* LiY3S3Te2 [No. 189]: SCAN V/N 38.5 Å³/atom
* C14 Mg2Y: PET-MAD-S 1.6 (machine-learned potential) V/N 26.3 Å³/atom [expt.: volume = 25.47 Å³/atom (diffraction)]
* InGaAl2S6 [No. 146]: PET-OMat-S (machine-learned potential) V/N 19.0 Å³/atom
* Fe2CoNi [No. 123]: DFT-PBE V/N 11.5 Å³/atom
* CoRu2Si6 [No. 71]: PET-OMat-S (machine-learned potential) V/N 14.2 Å³/atom
* In3Ga2Al3P7N [No. 8]: PET-OMat-S (machine-learned potential) V/N 21.3 Å³/atom
* W2CoNi [No. 47]: DFT (LDA) V/N 12.6 Å³/atom
* fcc metallic silver: DFT (LDA) V/N 16.1 Å³/atom [expt.: volume = 17.05 Å³/atom (293 K, diffraction)]
* Mg2Li3NiIn2 [No. 115]: DFT-PBE V/N 17.3 Å³/atom
* SnSi3 [No. 42]: DFT-PBEsol V/N 24.5 Å³/atom
* lithium metathioborate (LiBS2) [No. 122]: DFT-PBE V/N 14.9 Å³/atom
* LiMg2Sn [No. 8]: DFT (LDA) V/N 20.7 Å³/atom
* In3GaSe4 [No. 121]: DFT-PBEsol V/N 25.5 Å³/atom
* OsRu3GeSn3 [P1]: DFT-PBEsol V/N 16.3 Å³/atom
* ZnCdTeSe [No. 25]: PET-MAD-S 1.6 (machine-learned potential) V/N 28.6 Å³/atom
* sodium yttrium sulfide (NaYS2) [No. 166]: DFT-r2SCAN V/N 22.6 Å³/atom [expt.: volume = 22.49 Å³/atom (302 K, diffraction)]
* SrCd [Pm-3m]: DFT (LDA) V/N 29.8 Å³/atom [expt.: volume = 32.07 Å³/atom (diffraction)]
* Sr6GaBiO2 [No. 123]: DFT-r2SCAN V/N 27.0 Å³/atom
* indium(II) telluride (InTe) [No. 194]: SevenNet-0+D3(BJ) (machine-learned potential) V/N 35.6 Å³/atom [expt.: InTe (Fm-3m): volume = 29.22 Å³/atom (diffraction)]
* GeHfO4 [No. 11]: MACE-MPA-0 (machine-learned potential) V/N 18.3 Å³/atom [expt.: GeHfO4 (I41/a): volume = 10.34 Å³/atom (diffraction)]
* Sn3Si2CGe4 [Imm2]: GFN1-xTB (tight binding) V/N 22.3 Å³/atom
* Hf3SeS5 [P31m]: PBE+D3(BJ) V/N 22.2 Å³/atom
* TiNb3 [No. 225]: MACE-MPA-0 (machine-learned potential) V/N 18.0 Å³/atom
* La3LuO6 [P3m1]: MACE-MPA-0 (machine-learned potential) V/N 15.6 Å³/atom